Calculated properties

With PBEsol0, we obtain for CsK2TlCl4 [P2/m] a theoretical band gap E_g of 5.58 eV.

With HISS, we obtain for Ir4NbMg3 [#139] a theoretical band gap E_g of 0.00 eV.

With M11, we obtain for In5Ga3As8 [Pmm2] a theoretical band gap E_g of 4.14 eV.

Calculations on chalcopyrite ZGP [#122] (+1% uniaxial strain along [110]) with HSE06 yield a theoretical band gap E_g of 1.95 eV. In experiments on unstrained ZnGeP2 (I-42d), the band gap is 2.0 eV (single crystal, absorption edge and electroreflectance).

Calculations on Al3Y6O2 [#139] with PBEsol yield a theoretical band gap E_g of 0.00 eV.

Calculations on Ni2Hf3Si3Ge [#8] with PBEsol+DMFT yield a theoretical band gap E_g of 0.00 eV.

With vdW-DF2, we obtain for InAuAgBa2 [#44] (+2.4% uniaxial strain along [010], other dimensions held) (remark: doubtful: it relaxed to a cell whose proportions differ from the given one's by over 8%) a theoretical band gap E_g of 0.00 eV.

Calculations on Bi2InCo2 [#11] with PBEsol yield a theoretical band gap E_g of 0.00 eV.